Computed values

NbTa3Si4 (Pmm2) | PBEsol (remark: doubtful: it includes the strain energy of another functional's geometry) | heat of formation -0.36 eV per atom
GeSi₂N₄ (Pm) | r²SCAN | computed minimum direct band gap 4.279 eV
Pt₆GeSi₂ (P31m), under an applied pressure of 2 GPa | PBE | DOS near E_F (about ±0.2 eV) 0.180 states/eV per atom
AlSb (F4̄3m) | PBE | Hill-averaged Poisson ratio 0.245 | Vickers hardness H_V from an empirical formula 4.522 GPa | polycrystalline longitudinal elastic wave velocity v_l 4.671 km s⁻¹ | aggregate shear-wave velocity V_S 2.715 km s⁻¹ | Θ_D (elastic) 287.4 K [experiment: Poisson's ratio = 0.33 (zincblende), microindentation hardness = 400 kgf/mm² (sphalerite, 50 g load), longitudinal speed of sound = 4.85 km/s (298 K), transverse speed of sound = 2.84 km/s, Debye temperature = 292 K (referred to 0 K)]
tetragonal CaTiO3 (I4/mcm), -2.4% biaxial strain in the (001) plane | PBE | volume per atom 11.1 A^3/atom [experiment: unstrained CaTiO3 (I4/mcm): volume = 11.76 Å³/atom (298 K, diffraction)]
ordered Hf₀.₈Ti₀.₂C (R3̄m) | SevenNet-l3i5 (machine-learned potential) | shear modulus (VRH average) 174.6 GPa | Young's modulus (Voigt–Reuss–Hill average) 422.4 GPa | C11 475.3 GPa | C12 126.3 GPa | C13 135.3 GPa | C33 437.5 GPa
Ga2ScN3 (P63mc), +1.6% uniaxial strain along [11-20] | CHGNet 0.3.0+D3(BJ) (machine-learned potential) | strain energy per atom 1.109 meV atom⁻¹ | uniaxial stress σ (positive in tension) 1.777 GPa
ordered MoTaS₃.₅Se₀.₅ (P3m1), lattice parameters set to Mo₂V₂S₇Se values | PBE+D3(BJ) (remark: doubtful) | DOS near E_F (about ±0.4 eV) 0.349 states/eV per atom
Cs₂MnS₂ (Ibam), +0.75% uniaxial deformation along [001] | PET-OMat-S+D3(BJ) (machine-learned potential) | strain energy per atom 0.230 meV atom⁻¹ | uniaxial stress σ (positive in tension) 0.303 GPa
MnFe₆Pt (Cmmm) | PBE | volume per atom 12.2 A^3/atom
TiIrRu2Si4 (Pm) | PBEsol | avg. 1NN shell distance (Ru site) 2.608 Å
Ta₂O₅ (Pmmn), +3% uniaxial deformation along [001], cell otherwise fixed | PBEsol | directionally averaged hole effective mass (harmonic mean) 2.416 mₑ | strain energy per atom 12.43 meV atom⁻¹ | uniaxial stress σ (positive in tension) 8.999 GPa